DFT results

[LDA (VWN)] WPtMo2S8 [P-6m2]: calculated band gap = 0.0 eV
[HSE06] ordered Mo0.5W0.5Te2 [Pmm2]: calculated band gap = 1.4 eV
[HSE06] SrPdO3 [P63mc]: calculated band gap = 3.3 eV
[HSE06] sulvanite-type copper vanadium telluride [P-43m]: calculated band gap = 1.2 eV
[LDA] Cd3HgZn2Te6 [P3m1]: calculated band gap = 0.4 eV
[evGW0@PBEsol] CuGaSeTe [Cc]: calculated band gap = 0.9 eV [experiment: CuGaSeTe (I-42d): band gap = 1.5 eV (film, optical transmittance and reflectance)]
[evGW0@r²SCAN] Rb4Sr4AsPBi2 [I4mm]: calculated band gap = 1.7 eV
[PBEsol] NbNi3 [Pm-3n]: calculated band gap = 0.0 eV
[HSE06] Cu4Si2Te5S [Cm]: calculated band gap = 0.0 eV
[GLLB-SC] ordered Sc0.25Al0.75N [P3m1], -3% biaxial strain in the (0001) plane, other dimensions held: calculated band gap = 5.2 eV
[PBE0] Cd2Hg4STe5 [P3m1]: calculated band gap = 0.5 eV
[HSE06] YPd [Cmcm], -2.4% uniaxial strain along [010]: calculated band gap = 0.0 eV
[HSE06] lithium hexafluorotantalate (LiTaF6) [C2/m], on the lattice of LiVF6: calculated band gap = 8.5 eV
[r²SCANh] ordered Cd0.5Hg0.5S [P3m1], 1 + 1 superlattice: calculated band gap = 1.1 eV
[HSE06] Ta2Ru3C2N3 [P3m1]: calculated band gap = 0.0 eV
[HSE06] HfCuCd [P4/nmm]: calculated band gap = 0.0 eV
[HSE06] ZrTiMo [P3m1]: calculated band gap = 0.0 eV
[GFN1-xTB (tight binding)] GeSi3 [P-4m2], +0.75% biaxial strain in the (001) plane: calculated band gap = 0.2 eV
[LDA] Zn3CdSSe2Te [P1], +0.8% uniaxial strain along [001]: calculated band gap = 0.8 eV
[WC] Zr2Al [I4/mcm], +3% uniaxial strain along [100]: calculated band gap = 0.0 eV [experiment: unstrained Zr2Al (phase not stated): band gap = 0 eV (metallic, no gap)]
[r²SCAN] Rb2KTeH [P4/mmm], +3% uniaxial strain along [100], other dimensions held: calculated band gap = 2.8 eV
[HSE06] NbMo2C2 [R-3m]: calculated band gap = 0.0 eV
[PBEsol] Cd2HgSe2Te [Cm]: calculated band gap = 0.0 eV
[HSE06] Sc2AgP2O [C2/m]: calculated band gap = 0.0 eV